{"formula": "gallium(II) sulfide (GaS)", "case": "sheet, +0.8% uniaxial strain along a shortest lattice vector", "xc": "HSE06@PBE", "theoretical smallest direct gap [eV]": 3.600}
{"formula": "rutile TiO2", "sg": "P42/mnm", "case": "+2.25% shear strain between [100] and [001]", "measured": "unstrained TiO2 (rutile, P42/mnm): smallest direct gap = 3.2 eV", "xc": "B3LYP", "theoretical smallest direct gap [eV]": 3.651}
{"formula": "Sr₂HfZrO₆", "sg": "I4/m, No. 87", "case": "-0.5% biaxial strain in the (001) plane", "xc": "PBE", "theoretical smallest direct gap [eV]": 3.915}
{"formula": "Ga₃AlP₄", "sg": "Amm2, No. 38", "case": "+2% biaxial strain in the (001) plane, other dimensions held", "xc": "PBE0@PBE", "theoretical smallest direct gap [eV]": 2.845}
{"formula": "rutile-type zirconium dioxide", "case": "+1% biaxial strain in the (001) plane, other dimensions held", "measured": "unstrained ZrO2 (monoclinic, P21/c): smallest direct gap = 5.3 eV (electron energy loss spectroscopy)", "xc": "HSE06@PBE", "theoretical smallest direct gap [eV]": 5.580}
{"formula": "stannite Ag₂ZnSiS₄", "measured": "Ag2ZnSiS4 (Pc): optical gap = 3.28 eV", "xc": "PBE", "theoretical smallest direct gap [eV]": 1.232}
{"formula": "CdZnSe₂", "sg": "P3m1, No. 156", "measured": "CdZnSe2 (alloy, F-43m): band gap = 2.1 eV (experimental value quoted from Adachi's 2009 compilation)", "xc": "PBE+D3", "theoretical smallest direct gap [eV]": 0.737}
{"formula": "In2Al5As7", "sg": "I-4m2", "case": "+3% biaxial strain in the (110) plane", "xc": "PBEsol", "theoretical smallest direct gap [eV]": 0.689}
{"formula": "Hf₃ZrO₈", "sg": "Amm2, No. 38", "case": "-0.8% biaxial strain in the (100) plane", "xc": "PBE0@PBE", "theoretical smallest direct gap [eV]": 7.188}
{"formula": "HfSnCl₈", "sg": "P2, No. 3", "case": "-4.5% uniaxial strain along [100], other dimensions held", "xc": "PBE", "theoretical smallest direct gap [eV]": 2.273}
{"formula": "MgSbSe3", "sg": "R-3", "xc": "PBE0@PBE", "theoretical smallest direct gap [eV]": 2.523}
{"formula": "MnSbSe₂I", "sg": "C2/m, No. 12", "case": "spins alternating (001) planes", "xc": "HSE06", "theoretical smallest direct gap [eV]": 1.623, "largest spin moment on one atom [μB]": 4.493}
{"formula": "Ba₂TiSnO₆", "sg": "P4mm, No. 99", "case": "+0.5% biaxial strain in the (001) plane", "xc": "PBE", "theoretical smallest direct gap [eV]": 2.775}
{"formula": "NaNbSe₂", "sg": "P6₃/mmc, No. 194", "case": "-1.2% biaxial strain in the (0001) plane", "xc": "PBE0@PBE", "theoretical smallest direct gap [eV]": 2.332}
{"formula": "NaPF6", "sg": "Fm-3m", "xc": "GW (G₀W₀@PBE)", "theoretical smallest direct gap [eV]": 12.36}
{"formula": "ferroelectric sodium nitrite", "case": "+1.5% shear strain between [001] and [100]", "measured": "unstrained NaNO2 (Imm2): optical gap = 3.14 eV (single crystal, 298 K, approximate, optical absorption edge)", "xc": "HSE06@PBE", "theoretical smallest direct gap [eV]": 4.569}
{"formula": "GaAlN₂", "sg": "P3m1, No. 156", "case": "at 0.5 GPa", "xc": "GW (G₀W₀@PBE)", "theoretical smallest direct gap [eV]": 4.089}
{"formula": "thallium monoselenide (TlSe)", "sg": "I4/mcm, No. 140", "measured": "smallest direct gap = 0.99 eV (in the basal plane, polarised optical measurement)", "xc": "PBE", "theoretical smallest direct gap [eV]": 0.688}
{"formula": "spinel CdIn2O4", "sg": "Fd-3m", "case": "-2% biaxial strain in the (110) plane", "xc": "HSE06@PBE", "theoretical smallest direct gap [eV]": 2.422}
{"formula": "chromium(VI) oxide (CrO₃)", "sg": "Ama2, No. 40", "case": "+0.75% uniaxial strain along [001]", "measured": "unstrained CrO3 (Ama2): optical gap = 2.0 eV", "xc": "HSE06", "remark": "doubtful: the step to a band edge, which was taken from another method's bands, may not hold here", "theoretical smallest direct gap [eV]": 3.331}
{"formula": "MgZn₆O₇", "sg": "C2/m, No. 12", "xc": "HSE06", "theoretical smallest direct gap [eV]": 3.026}
{"formula": "Sr₂InVO₆", "sg": "Fm-3m, No. 225", "case": "on the lattice of Sr2InTaO6", "xc": "PBE", "theoretical smallest direct gap [eV]": 1.550}
{"formula": "W₄SeS₇", "sg": "R3m, No. 160", "case": "+1% biaxial strain in the (0001) plane", "xc": "GFN1-xTB (tight binding)", "theoretical smallest direct gap [eV]": 2.025}
{"formula": "Al2O3", "sg": "Pnnm", "case": "at 8 GPa", "measured": "Al2O3 (α, R-3c) at ambient pressure: band gap = 8.8 eV (direct)", "xc": "HSE06@PBE", "theoretical smallest direct gap [eV]": 5.479}